{"formula": "stannite Cu₂CdSnSe₄", "sg": "No. 121", "xc": "r2SCAN+D3(BJ)+SOC", "mean atomic volume [A^3/atom]": 24.1, "experiment": "volume = 24.26 Å³/atom (diffraction)"}
{"formula": "orthorhombic ordered Ga₀.₂₅Al₀.₇₅P₀.₅As₀.₅", "sg": "No. 25", "case": "at 4.5 GPa", "xc": "GLLB-SC", "computed minimum direct band gap [eV]": 2.359}
{"formula": "chalcopyrite MgSnAs₂", "sg": "No. 122", "case": "lattice fixed to that of CdSnAs₂", "xc": "DFT-HSE06", "computed minimum direct band gap [eV]": 1.154}
{"formula": "monoclinic AlBN₂", "sg": "No. 8", "case": "+1.5% (001) biaxial strain", "xc": "MS-B86bl", "computed band-gap energy [eV]": 3.31}
{"formula": "TiPtAu2", "sg": "P4/mmm", "xc": "DFT-r2SCAN", "mean atomic volume [A^3/atom]": 16.5}
{"formula": "orthorhombic YGaAl₃N₅", "sg": "No. 44", "xc": "DFT-r2SCAN", "static relative permittivity": 10.2}
{"formula": "orthorhombic Al₃P₂As", "sg": "No. 31", "xc": "DFT (LDA)", "remark": "doubtful: it includes the strain energy of another functional's geometry", "E_f [eV atom⁻¹]": -0.56}
{"formula": "orthorhombic CaO₂", "sg": "No. 71", "xc": "DFT-PBEsol", "min. optical phonon freq. at Γ (imag. as negative) [cm^-1]": 222.7, "lattice thermal conductivity at 300 K, averaged over x, y and z [W m⁻¹ K⁻¹]": 10.86, "directionally averaged lattice thermal conductivity at 300 K without isotope scattering [W m⁻¹ K⁻¹]": 10.95}
{"formula": "tetragonal BaZrO₃", "sg": "No. 140", "case": "-3% (001) biaxial strain", "xc": "r2SCAN-L", "E_strain [meV/atom]": 27.19, "average in-plane normal stress (+ tensile, − compressive) [GPa]": -9.549}
{"formula": "monoclinic Rb₂BaThSe₄", "sg": "No. 10", "xc": "DFT-r2SCAN", "mean distance d_avg of the 6 nearest atoms from the Ba site [angstrom]": 3.244}
{"formula": "monoclinic Te₄Sb₃AsCl₄", "sg": "No. 8", "xc": "DD-RSH-CAM", "computed minimum direct band gap [eV]": 1.214}
{"formula": "trigonal HgB₂C₈N₈", "sg": "No. 164", "case": "biaxially strained by +3% in the (0001) plane, cell otherwise fixed", "xc": "PBEsol0", "computed minimum direct band gap [eV]": 7.297}